DFT results

ZrCl4 (P2/c) was studied in PBE+D3(BJ), where its ρ equals 2.809 g cm⁻³, its nearest-neighbor distance averaged over all atoms equals 2.395 Å, its unit-cell edge length a equals 6.324 Å, its unit-cell edge length b equals 7.407 Å, its lattice constant c equals 6.208 Å and its interaxial angle β in the conventional cell equals 108.6 °. When it is measured, the density is 2.803 g/cm³ (monoclinic, 288 K) and a = 6.361, b = 7.407, c = 6.256 Å (X-ray diffraction, on the paper's own axes).
Within GGA-PBE, wurtzite AlN (remark: without LO-TO splitting) is found to have a highest-frequency Γ mode without LO–TO splitting of 706 cm-1. In the lab, AlN (F-43m) shows a highest zone-centre phonon of 646 cm⁻¹ (film, infrared spectroscopic ellipsometry).
SrCoOS (Pmmm, No. 47) (under 2 GPa) was studied in GGA-PBE, where its unit-cell edge length a equals 3.887 Å, its unit-cell edge length b equals 4.099 Å, its lattice constant c equals 4.493 Å, its ρ equals 4.515 g cm⁻³, its nearest-neighbor distance averaged over all atoms equals 2.239 Å and its shortest bond length from S to its first coordination sphere equals 2.247 Å.
Hf2ZrGeO8 (Cm) was studied in PBEsol+U (remark: doubtful), where its average electron effective mass equals 1.05 m0.
Pd3Nb2Se8 (Pbam) (at 3 GPa) was studied in GGA-PBEsol, where its cell volume per atom equals 20.3 A^3/atom.
HfTi2Nb2N5 (R-3m, No. 166) (+1.2% uniaxial strain parallel to [11-20]) was studied in PET-MAD-S 1.6 (machine-learned potential), where its strain energy equals 1.167 meV/atom and its uniaxial normal stress (compression negative) equals 3.004 GPa.
PbSrSn2O6 (P-6m2, No. 187) (under 1.5 GPa) was studied in HSE06@PBE, where its calculated E_g (direct) equals 4.149 eV.
Within GGA-PBE, PtNi3In4 (R3, No. 146) is found to have an E_f of -0.15 eV atom⁻¹.
Within LDA, YBi2O4Cl (P4/mmm, No. 123) (biaxial ε_∥ = +0.75%, (110) plane) is found to have a cell volume per atom of 16.2 A^3/atom. As measured, unstrained YBi2O4Cl (P4/mmm) has a volume of 16.46 Å³/atom (diffraction).
InGaS3 (R3c, No. 161) (biaxial ε_∥ = +1.5%, (0001) plane) was studied in PBE0, where its calculated energy gap equals 1.81 eV. Experimentally, unstrained InGaS3 (P61) has a band gap of 2.73 eV (imaging spectroscopic ellipsometry).
SiBr4 (P21/c, No. 14) was studied in rev-vdW-DF2, where its average electron effective mass equals 0.61 m0.
Within r²SCAN, CsCoNO4 (Pna21) is found to have a total magnetic moment per atom of 0.00 μB/atom.
Within GGA-PBE, GaAlBAs3 (P3m1, No. 156) is found to have an E_f of -0.08 eV atom⁻¹.
defect stannite ZnIn2Se4 was studied in GGA-PBE, where its cell volume per atom equals 28.3 A^3/atom. When ZnIn2Se4 (I-4) is measured, the volume is 26.60 Å³/atom (diffraction).
Ta2N (P-3m1, No. 164) was studied in LDA, where its density of states within about 0.2 eV of the Fermi energy equals 0.354 states/eV per atom and its avg. Fermi velocity v_F equals 6.948 10⁵ m/s.
PtCuAl3 (P3m1) (+1% biaxial strain in the (0001) plane) was studied in GGA-PBE, where its calculated energy gap equals 0.00 eV.
BeGeAs2 (R3m, No. 160) was studied in revTPSS, where its E_f equals -0.12 eV atom⁻¹.
Li2CuSb (F-43m, No. 216) (biaxial ε_∥ = -1%, (001) plane) was studied in GGA-PBEsol (remark: without LO-TO splitting), where its highest-frequency Γ mode without LO–TO splitting equals 371 cm-1.
Within GGA-PBEsol, VWCN (R3m, No. 160) (-1% uniaxial strain parallel to [0001]) is found to have a calculated energy gap of 0.00 eV.
TiNb (Cmmm, No. 65) was studied in LDA, where its calculated energy gap equals 0.00 eV.
MnVO3 (R-3, No. 148) was studied in GGA-PBE, where its total magnetic moment per atom equals 0.80 μB/atom.
ordered InCl0.5I0.5 (Amm2, No. 38) was studied in HSE06@PBE, where its calculated energy gap equals 1.37 eV.
Within r²SCAN, HfSiC2 (P63mc, No. 186) is found to have a cell volume per atom of 13.1 A^3/atom.
YSc4N5 (I4/m, No. 87) ((110)-plane biaxial strain: +2%, cell clamped out of plane) was studied in GGA-PBEsol, where its lowest zone-center optical phonon frequency (negative if imaginary) equals 139.1 cm-1.
α-quartz SiO2 (P3221) (+1.6% biaxial strain in the (0001) plane, other dimensions held) was studied in GGA-PBE, where its static ε_r equals 4.5. When unstrained SiO2 (quartz, P3121) is measured, the static permittivity is 4.34 (single crystal, 290 to 295 K, at 30 MHz).
B2 AgLa ((001)-plane biaxial strain: +2%, cell clamped out of plane) was studied in GGA-PBE (remark: without LO-TO splitting), where its highest-frequency Γ mode without LO–TO splitting equals 85 cm-1.
Within GGA-PBE, HfTiSi2C4 (P3m1, No. 156) (biaxial ε_∥ = -3%, (0001) plane) is found to have an ε_⊥ (normal to the (0001) plane) of 1.569 %.
Cs2AgGaF6 (Fm-3m, No. 225) was studied in MACE-MPA-0 (machine-learned potential) (remark: without LO-TO splitting), where its highest-frequency Γ mode without LO–TO splitting equals 466 cm-1.
Within GGA-PBEsol, ordered Mg0.375Cd0.625 (P3m1, No. 156) (+3% uniaxial strain parallel to [1-100]) is found to have a unit-cell edge length a of 3.213 Å, a lattice constant c of 19.33 Å, a ρ of 6.201 g cm⁻³, a nearest-neighbor distance averaged over all atoms of 3.010 Å, a shortest bond length from Cd to its first coordination sphere of 3.005 Å and a distance from Cd to its farthest first-shell neighbor of 3.213 Å.
Within SevenNet-0+D3(BJ) (machine-learned potential), RbLuSe2 (R-3m) (-3% uniaxial strain along [0001]) is found to have a cell volume per atom of 28.5 A^3/atom. Experimentally, unstrained RbLuSe2 (R-3m) has a volume of 29.06 Å³/atom (153 K, diffraction).
Within GGA-PBE, Ge2CSe6 (C222, No. 21) is found to have a cell volume per atom of 31.4 A^3/atom.
Within SevenNet-l3i5 (machine-learned potential), Mn3Co2Pt5 (P2/m) is found to have a cell volume per atom of 14.1 A^3/atom.